We ran PET-MAD-S 1.6 (machine-learned potential) on VNbC<sub>2</sub> (space group P4/mmm, tetragonal) and found that its Voigt–Reuss–Hill shear modulus is 153.0 GPa, its polycrystalline Young's modulus (Hill) is 381.9 GPa, its stiffness matrix element C11 is 447.3 GPa, its stiffness matrix element C12 is 216.4 GPa, its stiffness matrix element C13 is 92.33 GPa and its stiffness matrix element C33 is 579.9 GPa.

We ran LDA on Ga<sub>2</sub>PBr (space group R3m, rhombohedral) and found that its average volume per atom is 24.8 Å3/atom.

When Hg2SeTe (space group P-4m2) (on the lattice of Cd2SeTe) is calculated with SCAN, the calculated VBM–CBM gap is 0.00 eV.

When TaNb<sub>4</sub>VN<sub>6</sub> (space group P4/mmm, tetragonal) (under 2.5 GPa) is calculated with MACE-MPA-0 (machine-learned potential), the average volume per atom is 10.7 Å3/atom.

We ran GGA-PBEsol on BaAl<sub>2</sub>ZrO<sub>6</sub> (space group P4/mmm, tetragonal) (under 2.5 GPa) and found that its a is 3.730 angstrom, its lattice constant c is 7.427 angstrom, its theoretical density is 6.083 g/cm^3, its mean nearest-neighbour distance is 1.991 angstrom, its shortest O nearest-neighbour distance is 1.802 angstrom and its maximum first-shell bond length around oxygen is 1.911 angstrom.

We ran PET-OMAD-S (machine-learned potential) on PbS (space group P6<sub>3</sub>/mmc, hexagonal) and found that its average volume per atom is 31.4 Å3/atom. In the lab, PbS (Fm-3m) shows a volume of 25.91 Å³/atom (150 K, diffraction).

When Ge2Sn (space group P-3m1) is calculated with LDA, the average volume per atom is 26.4 Å3/atom.

We ran optB88-vdW on Ag2TaNbO6 (space group R-3) (-1% uniaxial strain along [0001]) and found that its electron band mass is 0.46 m_e.

We ran GGA-PBEsol on ScPO<sub>4</sub> (space group P3<sub>1</sub>21, trigonal) (under 15 GPa) and found that its average volume per atom is 9.4 Å3/atom. Experimentally, ScPO4 (I41/amd) at ambient pressure has a volume of 10.50 Å³/atom (diffraction).

We ran GGA-PBEsol on LaSi2TaO8 (space group I-4m2) (at 2.5 GPa) and found that its volume change is -1.261 %.

We ran PET-OMat-S (machine-learned potential) on Cd<sub>4</sub>Hg<sub>2</sub>SSe<sub>5</sub> (space group P3m1, trigonal) and found that its stiffness matrix element C44 is 13.32 GPa, its Poisson's ratio ν<sub>H</sub> in the Hill approximation is 0.348, its isotropic aggregate V<sub>P</sub> is 3.294 km/s, its polycrystalline shear wave velocity is 1.592 km/s and its Debye temperature from elastic constants is 172.3 K.

When Eu<sub>5</sub>Nb<sub>4</sub>O<sub>15</sub> (space group P-3m1, trigonal) is calculated with PBE+U, the a is 5.732 angstrom and the lattice constant c is 11.66 angstrom.